Li2HfMoO6 in C2 by PET-OMAD-S (machine-learned potential) => atomic volume 12.1 Å³ per atom
BaSnHf2O6 in P4/mmm by DFT-PBE => atomic volume 14.6 Å³ per atom
Sn2GeTe3 in P-3m1 by PET-OMat-S (machine-learned potential) => atomic volume 30.8 Å³ per atom
LuAgPF in R3m by PBE+D3(BJ) => atomic volume 16.4 Å³ per atom
GaVCGe in R3m by DFT-PBE => atomic volume 15.6 Å³ per atom
Cu2GaAlSe4 in I-4 by DFT-PBEsol => atomic volume 21.4 Å³ per atom
body-centered cubic Au by DFT (LDA) => atomic volume 16.7 Å³ per atom; vs measured: Au (Fm-3m): volume = 16.96 Å³/atom (diffraction)
Na2Mn3GaO8 in C2/c by PBE+U => atomic volume 11.6 Å³ per atom
Sn2S2SeTe in P3m1, [0001] axis strained uniaxially by -0.5% by PBE+D3(BJ) => atomic volume 25.1 Å³ per atom
CuZr in Cm by PET-OMAD-S (machine-learned potential) => atomic volume 16.9 Å³ per atom
Cr2MoCN2 in Amm2, 2 GPa by DFT-PBE => atomic volume 8.8 Å³ per atom
InGa2AlO6 in R3 by SevenNet-l3i5 (machine-learned potential) => atomic volume 10.5 Å³ per atom
InGa2P2As in Imm2, -2.4% uniaxial strain along [100] by MACE-MPA-0 (machine-learned potential) => atomic volume 23.4 Å³ per atom
Zr3Cu4Pb2 in P-62m by SevenNet-0 (machine-learned potential) => atomic volume 18.5 Å³ per atom
AgInPBr in P2/m, 1.5 GPa by DFT-PBEsol => atomic volume 21.2 Å³ per atom
InCuO in Aem2, [100] axis strained uniaxially by -2% by SevenNet-0 (machine-learned potential) => atomic volume 17.2 Å³ per atom
fluorite-type SnO2 by DFT-r2SCAN => atomic volume 10.9 Å³ per atom; vs measured: SnO2 (P42/mnm): volume = 11.91 Å³/atom (diffraction)
RuO4 in C2/c, +1.6% uniaxial strain along [001] by r²SCAN+D3(BJ) => atomic volume 14.7 Å³ per atom
SnSiO4 in P2 by SevenNet-0+D3(BJ) (machine-learned potential) => atomic volume 14.8 Å³ per atom
Na2Te in Fm-3m, [111] axis strained uniaxially by +2.4% by MACE-MPA-0+D3(BJ) (machine-learned potential) => atomic volume 30.8 Å³ per atom; vs measured: unstrained Na2Te (Fm-3m): volume = 32.60 Å³/atom (diffraction)
Pt3NiGe2Si2 in Pm by DFT-PBE => atomic volume 15.3 Å³ per atom
Sn3Si in R3m by DFT-PBE => atomic volume 32.2 Å³ per atom
hexagonal diamond Si in P63/mmc, -1.2% uniaxial strain along [1-100] by DFT-PBEsol => atomic volume 19.9 Å³ per atom; vs measured: unstrained Si (Fd-3m): volume = 20.02 Å³/atom (diffraction)
CdO in P63/mmc by DFT-PBEsol => atomic volume 13.2 Å³ per atom; vs measured: CdO (Fm-3m): volume = 12.95 Å³/atom (diffraction)
rock-salt LaS in Fm-3m, 4.5 GPa by PET-OMat-S (machine-learned potential) => atomic volume 24.1 Å³ per atom; vs measured: LaS (Fm-3m) at ambient pressure: volume = 24.24 Å³/atom (diffraction)
RbLaF4 in R-3m, (0001)-plane biaxial strain: -0.8% by DFT (LDA) => atomic volume 17.5 Å³ per atom; vs measured: unstrained RbLaF4 (Pnma): volume = 16.84 Å³/atom (295 K, diffraction)
In2GeSiO7 in Cm by DFT-PBEsol => atomic volume 12.5 Å³ per atom
Ga5N2P3 in Imm2, 3 GPa by DFT-PBEsol => atomic volume 15.7 Å³ per atom
CuZn4O5 in I-4m2 by AM05 (remark: doubtful) => atomic volume 11.7 Å³ per atom
Sb2GaP3 in P3m1 by DFT-PBE => atomic volume 30.1 Å³ per atom
InTe in P63/mmc by vdW-DF-cx => atomic volume 35.6 Å³ per atom; vs measured: InTe (Fm-3m): volume = 29.22 Å³/atom (diffraction)
Ta2O5 in Pmmn by LAK => atomic volume 14.1 Å³ per atom; vs measured: Ta2O5 (Pmmm): volume = 12.73 Å³/atom (diffraction)